ordered AlTe0.5Se0.25S0.25, sheet / GGA-PBE / formation enthalpy: -0.54 eV atom⁻¹
CdZnTe2 (R3m) / vdW-DF-C09 (remark: without LO-TO splitting) / highest-frequency Γ mode without LO–TO splitting: 178 1/cm
In5GaSe6, sheet, -1.5% biaxial strain in its plane / SevenNet-0 (machine-learned potential) / strain energy Es: 3.297 meV atom⁻¹ / average in-plane stress (tensile positive): -1.039 N/m
Cu3CoN (R3m) / revTPSS / near-Fermi-level density of states (DOS, window half-width ≈ 0.2 eV): 0.685 states/eV per atom / degree of spin polarisation around EF: -21.40 % / maximum site-projected spin moment: 0.685 Bohr magnetons
cubic potassium antimonide, at 1 GPa / PBE+D3 (remark: without LO-TO splitting) / highest-frequency Γ mode without LO–TO splitting: 121 1/cm
ordered Ge0.375Si0.625 (Cmm2), -1.6% uniaxial strain along [010] / MACE-MPA-0 (machine-learned potential) (remark: without LO-TO splitting) / highest-frequency Γ mode without LO–TO splitting: 409 1/cm
rhombohedral BaTiO3 (R3m) / AM05 / atomic volume: 12.9 A^3/atom; vs lab value: volume = 12.84 Å³/atom (diffraction)
In6TeSe2S3 (Cm), -1.2% uniaxial strain along [100] / PET-MAD-S 1.6+D3(BJ) (machine-learned potential) / atomic volume: 28.7 A^3/atom
ordered In0.5Ga0.5Sb0.75P0.25 (R3m), +4.5% uniaxial strain along [11-20] / PBE+D3(BJ) (remark: doubtful: it includes the strain energy of another functional's geometry) / strain energy Es: 15.43 meV atom⁻¹
PdAg5Sn2 (Pmm2), +3% biaxial strain in the (100) plane, other dimensions held / MACE-MPA-0 (machine-learned potential) / strain energy Es: 15.14 meV atom⁻¹ / mean in-plane stress σ∥ (positive = tensile): 3.922 GPa
Li6In5Ga (P3m1) / SevenNet-0 (machine-learned potential) / formation enthalpy: -0.27 eV atom⁻¹
bcc ruthenium / r²SCAN / near-Fermi-level density of states (DOS, window half-width ≈ 0.2 eV): 1.790 states/eV per atom / avg. Fermi velocity vF: 3.999 10⁵ m/s
YGaO3 (R-3c) / GGA-PBE / computed energy gap: 3.71 eV
Ca3Ag3PSb2 (P-6) / GGA-PBEsol / bulk modulus B0: 66 GPa
InGa2AlP4 (R3m) / GGA-PBE / atomic volume: 22.2 A^3/atom
ordered In0.5Al0.5N (Cm), -3% uniaxial strain along [100] / LDA / effective mass of electrons: 0.19 m_0